DFT results

We ran hybrid DFT (HSE06) on CsI (P63/mmc) and found that its average volume per atom is 59.7 Å3/atom. Measurements on CsI (Pm-3m) find a volume of 47.62 Å³/atom (diffraction).
We ran DFT (r2SCAN) on Fe3ZnB2 (C2/m) and found that its average volume per atom is 9.6 Å3/atom.
When V2OTe2 (I4/mmm) is calculated with DFT (r2SCAN), the average volume per atom is 22.6 Å3/atom.
We ran DFT (r2SCAN) on LiNiAl2 intermetallic (Fm-3m) and found that its average volume per atom is 12.4 Å3/atom.
When strontium protactinium oxide (SrPa2O6) (C2/m) is calculated with DFT (r2SCAN), the average volume per atom is 13.7 Å3/atom.
We ran PBE0 on BaBeNH (Pmc21) and found that its average volume per atom is 15.9 Å3/atom.
We ran DFT (r2SCAN) on Ni3ZnAl2 (P-3m1) (no spin) and found that its average volume per atom is 11.7 Å3/atom.
We ran r²SCAN+U on cesium molybdenum bromide (CsMoBr3) (C2/c) and found that its average volume per atom is 36.1 Å3/atom.
We ran DFT (PBE) on LiGdSiO4 (I-4) and found that its average volume per atom is 11.5 Å3/atom.
We ran HSEsol on BiCu2TeBr3 (P3m1) and found that its average volume per atom is 27.7 Å3/atom.
We ran DFT (PBE) on barium osmium oxide (Ba2OsO6) (Fm-3m) and found that its average volume per atom is 15.8 Å3/atom.
When barium lutetium fluoride (BaLu2F8) (C2/m) is calculated with DFT (r2SCAN), the average volume per atom is 13.5 Å3/atom.